Computed values

PBEsol run on Ca₄I₅Br₃ [Cm] finished: electron effective mass = 0.63 m_e
PBE run on ScNbAlGaSb₂ [Cm] finished: theoretical band gap E_g = 0.00 eV
PBE run on vanadium(IV) selenide, 2D slab, under +1.5% of biaxial strain in its plane (remark: not the ground state) finished: average DOS within approximately ±0.4 eV of the Fermi level = 0.555 states/eV per atom, spin polarization around the Fermi energy = 5.25 %, max. atomic spin moment m_s = 0.844 μB
PBE run on Si₄C₃Ge [P4̄3m], boron atom occupying a carbon lattice site (B_C), 1 in 12 finished: substitution energy E_sub = 0.14 eV
r2SCAN+rVV10 run on Bi₃SbTe₆ [Pm] finished: theoretical minimum direct band gap = 0.406 eV
HSE03 run on YbMg₂Sb₂(0001) slab [P3̄m1], 7.4 Å film (remark: 4f levels left out) finished: theoretical band gap E_g = 1.87 eV
r²SCAN run on Ti₂Al₃Si [Pm] finished: atomic volume = 15.4 Å³/atom
PBE+rVV10L run on Al₂PAs [P3m1], neutral vacant phosphorus site (Va_P), 36-atom cell (remark: doubtful) finished: net spin magnetisation per cell = 0.249 μB, max. atomic spin moment m_s = 0.014 μB
PBE run on scheelite-type lead tungsten oxide(001) slab, 8.7 Å film finished: theoretical band gap E_g = 3.38 eV; vs lab value: bulk PbWO4 (I41/a): optical gap 3.8 eV (Urbach fit of room-temperature absorption edge)
PBEsol run on InCl [Cmcm], (001) surface, 9.0 Å film finished: ionization potential = 5.14 eV
PET-MAD-S 1.6 (machine-learned potential) run on In₃PAsSb [Cm] finished: Θ_D (elastic) = 229.4 K
PBEsol run on tantalum monophosphide(112̄0) slab [P6̄m2], 8.2 Å film finished: surface energy per unit area = 2.84 J m⁻²
RPBE run on cubic zinc monosulfide(110) slab, 7.7 Å film finished: theoretical band gap E_g = 2.55 eV; vs lab value: bulk ZnS (sphalerite, F-43m): band gap 3.6 eV
PBE run on Al4P3As [I212121] finished: direction-averaged hole mass m_h (harmonic mean) = 0.320 m_e, G_VRH = 45.08 GPa, E_Hill = 113.5 GPa, ω_max(Γ) of the simulation cell = 446.1 cm⁻¹
PET-MAD-S 1.6 (machine-learned potential) run on Li₂PdPt₂SN₈ [C2/m] finished: G_VRH = 58.81 GPa, E_Hill = 154.1 GPa, ω_max(Γ) of the simulation cell = 697.4 cm⁻¹, ΔH_mix relative to Li₂Pd₃SN₈ (R3̄m) and Li₂Pt₃SN₈ (R3̄m) = -16.28 meV per atom
PBE run on InGaBi₂(112̄0) slab [R3̄m], 6.4 Å film finished: theoretical band gap E_g = 0.00 eV